DFT results

Formula	Space group	Case	measured	Functional	Result
Sc$_3$FeGa$_3$Ge$_2$	P$\bar{6}$2m, hexagonal	-	-	r²SCAN	total magnetic moment per atom 0.00 Bohr magnetons per atom
C$_{24}$H$_{26}$N$_4$O$_{14}$	P$\bar{1}$, triclinic	-	-	r2SCAN+rVV10	average QTAIM charge of C 0.40 e; average QTAIM charge of H 0.26 e; average QTAIM charge of O -1.03 e; average QTAIM charge of N -0.47 e
Zr$_4$CuSi	P4/mcc, tetragonal	-	-	r²SCAN	magnetization 0.065 T; DOS spin polarization at E$_F$ -17 %
LaNi$_4$Pt	Cmmm, orthorhombic	-	-	r²SCAN	11 component of the elastic stiffness tensor in Voigt notation 231 GPa; 12 component of the elastic stiffness tensor in Voigt notation 121 GPa; 13 component of the elastic stiffness tensor in Voigt notation 108 GPa; 22 component of the elastic stiffness tensor in Voigt notation 241 GPa; 23 component of the elastic stiffness tensor in Voigt notation 99.6 GPa; 33 component of the elastic stiffness tensor in Voigt notation 294 GPa
PtAg$_6$Au$_5$	Immm, orthorhombic	-	-	r²SCAN	bare intraband plasma frequency ħω_p 7.11 eV; minimum unscreened plasma energy over polarizations 6.90 eV; Q$_{LSP}$ (−ε′/ε″) at 633 nm 1.5; solar absorptance of an opaque sample 24 %; VLT (10 nm film) 42 %; width of the hyperbolic frequency range 0.00 eV
ZrCu$_2$Zn	F$\bar{4}$3m, cubic	-	-	r²SCAN	Zr 4d orbital occupancy per atom 3.8; normalized first moment of the occupied Zr 4d projected density of states about E$_F$ -2.18 eV; Cu 3d orbital occupancy per atom 9.7; normalized first moment of the occupied Cu 3d projected density of states about E$_F$ -3.03 eV; Zn 3d orbital occupancy per atom 9.9; normalized first moment of the occupied Zn 3d projected density of states about E$_F$ -7.51 eV
Cs$_2$Au$_2$Se$_3$	C2/c, monoclinic	-	volume 33.66 Å³/atom (diffraction)	r2SCAN+rVV10	mean atomic volume 33.0 Å³/atom
PrPdHg	P$\bar{6}$2m, hexagonal	-	-	r²SCAN	avg. Bader vol. (Pr) 20.9 Å3; avg. Bader vol. (Pd) 22.9 Å3; avg. Bader vol. (Hg) 25.6 Å3
Bi$_4$CoS$_7$	C2/m, monoclinic	-	-	r²SCAN	magnitude of the Co spin magnetic moment with spin-orbit coupling 2.45 Bohr magnetons
RuNb3(PO4)6	R3	-	-	r²SCAN	band gap pressure coefficient 10.4 meV/GPa; calculated change in band gap per unit volumetric strain -0.64 eV; calculated volume deformation potential of the minimum direct band gap -0.66 eV; bulk modulus 60.9 GPa
Li3AuGa2	I41/amd	-	-	r²SCAN	average QTAIM charge of Li 0.85 e; average QTAIM charge of Au -1.62 e; average QTAIM charge of Ga -0.47 e
CsEuMgSe$_3$	Cmcm, orthorhombic	-	-	r2SCAN+rVV10	mean atomic volume 32.2 Å³/atom
Sr$_2$ScAlO$_5$	Ima2, orthorhombic	-	-	r²SCAN	modulus of rigidity 69.7 GPa; tensile modulus 176 GPa; Poisson ratio (ν) 0.26; density ρ 4.39 g/cm³; bulk modulus 120 GPa; universal anisotropy index A^U 0.14
Li2PaPuSe4	P2/m	-	-	r²SCAN	μ_Pa 1.20 Bohr magnetons; μ_Pu 5.05 Bohr magnetons
Rb2Sn2BiP	P3m1	-	-	r2SCAN+rVV10	intensity reflection coefficient at 450 nm 39 %; intensity reflection coefficient at 550 nm 40 %; intensity reflection coefficient at 633 nm 36 %; intensity reflection coefficient at 650 nm 35 %
ZrAgZnSn	Pmmm, orthorhombic	-	-	r²SCAN	Fermi-level DOS projected onto Zr 4d orbitals (per eV per Zr atom) 0.88; Fermi-level DOS projected onto Ag 4d orbitals (per eV per Ag atom) 0.047; Fermi-level DOS projected onto Zn 3d orbitals (per eV per Zn atom) 0.008; Fermi-level DOS projected onto Sn 5s orbitals (per eV per Sn atom) 0.007; Fermi-level DOS projected onto Sn 5p orbitals (per eV per Sn atom) 0.12
CaAu$_4$Zn$_2$Al	R$\bar{3}$m, rhombohedral	-	-	r²SCAN	width of the hyperbolic frequency range 0.00 eV; mean interband ε″ (800–2500 nm) 41
Rb$_3$AmV$_2$O$_8$	P$\bar{3}$m1, trigonal	-	-	r²SCAN	magnitude of the Am spin magnetic moment with spin-orbit coupling 5.17 Bohr magnetons; total spin magnetic moment with spin-orbit coupling 5.82 μB per formula unit
Mn$_2$CoRu	P4/mmm, tetragonal	99Ru Mössbauer spectroscopy	-	r²SCAN	Ru IS vs. Ru metal -0.03 mm/s; e²qQ for Ru -0.07 mm/s; principal EFG component V$_{zz}$ at the Ru site -0.91 ×10²¹ V/m²; Ru-site field-gradient asymmetry parameter 0.00
YNb2Ru2	I4/mmm	-	-	r²SCAN	mean interband ε″ (800–2500 nm) 30
C$_5$H$_2$S$_4$	P2$_1$2$_1$2$_1$, orthorhombic	-	-	r2SCAN+rVV10 shifted to the HSE06 gap	calculated E$_{onset}$ − E$_g$ 0.37 eV; direct optical absorption onset E$_{onset}$ at 10 μm⁻¹ 2.89 eV; α at 589 nm (direct transitions only) 0.00 per μm; ideal PCE at 0.5 μm absorber thickness (direct transitions only) 5.8 %
KNa2RhF6	P21/c	-	-	HSE06	calculated bandgap 4.72 eV
RbAg$_3$Ca$_4$F$_{12}$	Im$\bar{3}$, cubic	-	-	r²SCAN	formation energy per atom -3.13 eV per atom
C$_{24}$H$_{32}$FeN$_2$O$_{10}$	P$\bar{1}$, triclinic	-	-	HSE06	calculated smallest direct gap 1.68 eV
Sc$_2$Rh$_5$AlB$_2$	P4/mbm, tetragonal	-	-	r²SCAN	formation energy per atom -1.01 eV per atom
AgAu$_3$S$_2$	R$\bar{3}$m, rhombohedral	-	-	r2SCAN+rVV10 shifted to the HSE06 gap	ordinary refractive index at 589 nm 3.30; refractive index for 589 nm light polarised parallel to the c-axis 2.92
Tl$_3$OsCl$_7$	Cm, monoclinic	-	-	r2SCAN+rVV10	calculated smallest direct gap 0.37 eV; calculated band-gap energy (incl. SOC) 0.23 eV
Ag2AuSn4	C2/m	-	-	r²SCAN	imaginary part of the interband dielectric function at 3 eV 8.6; imaginary part of the interband dielectric function at 5 eV 4.2
Sm-type Dy	-	-	-	r²SCAN	real part of the dielectric function at 633 nm -2.4; absorptive part ε$_2$ of the complex permittivity for 633 nm light 20
CaY$_3$Ti$_4$O$_{12}$	P1, triclinic	-	-	r2SCAN+U	Y 4d orbital occupancy per atom 1.2; occupied Y 4d band center relative to the valence band maximum -5.49 eV; Ti 3d orbital occupancy per atom 2.1; occupied Ti 3d band center relative to the valence band maximum -4.18 eV; O 2p orbital occupancy per atom 5.0; occupied O 2p band center relative to the valence band maximum -4.94 eV
Rb$_7$Th$_2$P$_6$Se$_{21}$	P$\bar{1}$, triclinic	-	-	r2SCAN+rVV10	average QTAIM charge of Rb 0.83 e; average QTAIM charge of Th 2.24 e; average QTAIM charge of P 0.49 e; average QTAIM charge of Se -0.63 e
Tl$_2$HgPdF$_6$	Fm$\bar{3}$m, cubic	-	-	r²SCAN	electron density-of-states effective mass 0.64 m0; electron effective density of states (Nc) at 300 K 1.3e+19 cm⁻³; energy distance to the next-lowest conduction band with the same spin orientation 0.88 eV; hole mass 1.0 m0; hole DOS mass m$_{dh}$ 2.2 m0; N$_v$ at 300 K 8.1e+19 cm⁻³